DFT results

Crystal & Space group & measured & Functional & Remark & Result \\
\hline
FeCr2O4 & Fd-3m & saturation moment per atom 0.12 μB (spinel) & r²SCAN0 & in its own antiferromagnetic order & net magnetization 0.00 μ_B/atom \\
rhombohedral Sn$_4$As$_3$ & No. 166 & a = 4.09, c = 36.06 Å (laitakarite type) & revPBE & - & lattice parameter a 4.177 angstrom; c lattice constant 37.243 angstrom \\
K3SmAs2S8 & C2/c, monoclinic & volume 27.49 Å³/atom (220 K, diffraction) & r²SCAN+rVV10 & - & average volume per atom 27.0 Å³/atom \\
Co3Al2Si3O12 & Ia-3d & - & r²SCAN+D3 & D3 may have made this false & calculated E$_g$ 2.31 eV \\
rock-salt NaF & Fm-3m & zone-centre TO phonon 246 cm⁻¹ (far-infrared spectroscopy) & rev-vdW-DF2 & - & TO(Γ) frequency 246 cm⁻¹ \\
pyrochlore Y$_2$Ti$_2$O$_7$ & - & volume 11.70 Å³/atom (293 K, diffraction) & DFT-r2SCAN & - & average volume per atom 11.7 Å³/atom \\
orthorhombic LaTe$_3$ & No. 63 & a = 4.392, b = 26.245, c = 4.417 Å (powder XRD, on the paper's own axes) & vdW-DF3-opt2 & - & lattice parameter a 4.407 angstrom; b-axis lattice constant 26.253 angstrom; c lattice constant 4.408 angstrom \\
chalcopyrite ZnSnP$_2$ & No. 122 & - & revPBE+D3 & the highest of several in any direction & zone-center LO phonon frequency 366 cm⁻¹ \\